Simulation summary

compound, space group, system, functional, remark, result, experimental value
zinc-blende BP, F-43m, +0.8% biaxial strain in the (001) plane, GW (G0W0 from PBE), -, calculated band gap 1.84 eV, unstrained BP (F-43m): band gap 2.0 eV (300 K)
TaMoS₂Se₂, -, "nanosheet, biaxially strained in plane by +0.5%", PBEsol, -, average nearest-neighbor distance ⟨d_NN⟩ 2.453 Å; out-of-plane distance between the outermost atoms 3.296 Å; minimum first-shell coordination distance d_min of Ta 2.439 Å; first-shell Ta bond distance (max.) 2.587 Å, -
In₂S₂Te, I4/mmm, -, r2SCAN, -, density of electronic states g(E) within roughly 0.2 eV on either side of the Fermi level 0.769 states/eV per atom, -
orthorhombic BaTiO₃, -, -4.5% biaxial strain parallel to (010), PBE, -, strain energy 57.14 meV/atom; avg. in-plane stress (+ = tension) -16.35 GPa, -
Ti₅RhAl₁₀, P4mm, -, PET-OMat-S (machine-learned potential), without LO-TO splitting, highest Γ-point phonon frequency 358 1/cm, -
TaN, I4₁md, "(110) in-plane biaxial strain of -1.5%, no out-of-plane cell relaxation", PBEsol0, -, calculated minimum direct band gap 1.874 eV, -
CuAu-ordered Ga₂AsP, P-4m2, -, PBE, -, calculated minimum direct band gap 0.787 eV, "GaP0.5As0.5 (alloy, F-43m): smallest direct gap 2.04 eV (polycrystal, 1e+17 carriers per cm³, 300 K, electroreflectance)"
Mo₂SSe₂Te, P3m1, -, MACE-MPA-0+D3(BJ) (machine-learned potential), without LO-TO splitting, highest Γ-point phonon frequency 413 1/cm, -
Pb₃Ti₂SiO₉, P4/mmm, -, HSE06, -, calculated minimum direct band gap 2.262 eV, -
HfZrO4, P-4m2, -, HSE06@PBE, -, calculated minimum direct band gap 6.350 eV, -
SiGe, Cm, [010]–[001] shear strain: +4.5%, PBEsol, doubtful: the gap is so narrow that the bands may be inverted, conduction-band effective mass 0.28 m_e, -
In₃GaSe₄, P3m1, "ε_[1-100] = +2%, uniaxial", PBE+D3(BJ), -, cell volume per atom 28.5 A^3/atom, -